Computed values

Bi$_{4}$S$_{5}$Se, two-dimensional (2D) nanosheet
functional: PET-MAD-S 1.6+D3(BJ) (machine-learned potential)
formation energy from the elements: -0.4 eV/atom

sulvanite Cu$_{3}$S$_{4}$Ta
functional: PBE0
calculated E$_{g}$^dir: 4.192 eV

Sn2HfTiO6 (Pmm2)
functional: SevenNet-0 (machine-learned potential)
cell volume per atom: 14 A^3/atom

monoclinic GePd$_{2}$Pt$_{2}$Si$_{3}$ (Pm), at 20 GPa
functional: SCAN
electronic density of states near the Fermi level (within about 0.2 eV): 0.217 states/eV per atom

hexagonal BaTe$_{3}$Ti (P6$_{3}$/mmc), +2% biaxial strain in the (0001) plane, other dimensions held
functional: DFT-r2SCAN
average nearest-neighbor distance ⟨d$_{NN}$⟩: 3.010 Å
smallest first-neighbour distance of tellurium: 2.789 Å
longest Te bond length in the first coordination shell: 2.789 Å

monoclinic C$_{2}$HfN$_{2}$Zr$_{3}$ (Cm)
functional: DFT-PBE
lattice parameter a: 10.89 Å
unit-cell edge length b: 3.281 Å
c lattice constant: 5.683 Å
calculated density: 8.375 g/cm3
average nearest-neighbor distance ⟨d$_{NN}$⟩: 2.306 Å
conventional unit cell angle β: 100.0 deg

monoclinic Al$_{2}$GaN$_{4}$Sc (Cm), +0.8% biaxial strain in the (010) plane
functional: DFT-PBE
energy difference ΔE with respect to the unstrained lattice: 1.461 meV atom⁻¹
average in-plane normal stress (+ tensile, − compressive): 2.581 GPa

BiFeO3 (Pm-3m)
functional: DFT-PBE
net magnetic moment μ: 0.5 Bohr magnetons per atom
experiment: BiFeO3 (perovskite): saturation moment per atom 0.01 μB (in a saturating field, 5 K, weak ferromagnetism of canted antiferromagnet, epitaxial film, SQUID magnetometry)

CaAgPO4 (Cmcm)
functional: DFT-PBEsol
calculated energy gap: 1.9 eV

monoclinic O$_{5}$Se$_{2}$Zn (C2/c)
functional: DFT-PBEsol
avg. NN distance at the Zn site (6 neighbors): 2.103 Å

GeSiO4 (P21), +1.6% biaxial strain in the (001) plane
functional: PBE+D3(BJ)
calculated energy gap: 4.2 eV

trigonal AuIn$_{2}$Sb$_{3}$ (P$\bar{3}$m1)
functional: DFT-r2SCAN
calculated energy gap: 0.0 eV

monoclinic GeMg$_{2}$O$_{6}$Ti (Cc)
functional: SevenNet-l3i5+D3(BJ) (machine-learned potential)
remark: without LO-TO splitting
top zone-centre optical mode: 887 cm⁻¹

orthorhombic BiBr$_{2}$CrS$_{2}$ (Pmm2), +2.4% uniaxial strain along [010]
functional: vdW-DF2
net magnetic moment μ: 0.5 Bohr magnetons per atom

trigonal AlAs$_{2}$Ga (P3m1), P3m1 order with 33% unlike pairs
functional: DFT-PBEsol
cell volume per atom: 23 A^3/atom

Ru5Co2MnNi2 (P4/mmm)
functional: DFT-PBEsol
calculated density: 10.90 g/cm3
average nearest-neighbor distance ⟨d$_{NN}$⟩: 2.493 Å
lattice parameter a: 2.954 Å
c lattice constant: 13.89 Å
avg. NN distance at the Ru site (14 neighbors): 2.674 Å

S$_{3}$SeSn$_{2}$, two-dimensional (2D) nanosheet, +0.75% biaxial strain in its plane
functional: revPBE
ionization potential: 6.5 eV

rhombohedral CoIr (R$\bar{3}$m)
functional: DFT-PBE
cell volume per atom: 13 A^3/atom

rhombohedral Co$_{2}$CrFe$_{3}$O$_{8}$ (R$\bar{3}$m), -0.75% biaxial strain in the (0001) plane
functional: DFT-PBE
lattice parameter a: 5.805 Å
c lattice constant: 14.79 Å
calculated density: 5.373 g/cm3
average nearest-neighbor distance ⟨d$_{NN}$⟩: 1.927 Å
smallest first-neighbour distance of iron: 2.020 Å
longest Fe bond length in the first coordination shell: 2.050 Å

trigonal HgO (P3$_{1}$21)
functional: DFT-PBE
Debye temperature from elastic wave velocities: 124.6 K

tetragonal HfSe$_{2}$ (P4$_{2}$/nmc), at 2 GPa
functional: DFT-HSE06
calculated E$_{g}$^dir: 0.893 eV
experiment: HfSe2 (1T, P-3m1) at ambient pressure: smallest direct gap 2.02 eV (reflectivity)

hexagonal C$_{2}$SiW (P6$_{3}$mc), -1.5% uniaxial strain along [0001]
functional: DFT-PBE
electronic density of states near the Fermi level (within about 0.2 eV): 0.474 states/eV per atom
energy difference ΔE with respect to the unstrained lattice: 3.218 meV atom⁻¹
uniaxial tensile stress (negative in compression): -6.002 GPa

SiSn (P63mc)
functional: DFT-PBE
lowest zone-centre optic mode frequency (negative when imaginary): 45.51 cm⁻¹

orthorhombic CuTa (Cmmm), on the lattice of TaAg
functional: DFT-PBE
electronic density of states near the Fermi level (within about 0.2 eV): 0.765 states/eV per atom
average band velocity magnitude at E$_{F}$: 5.133 10⁵ m/s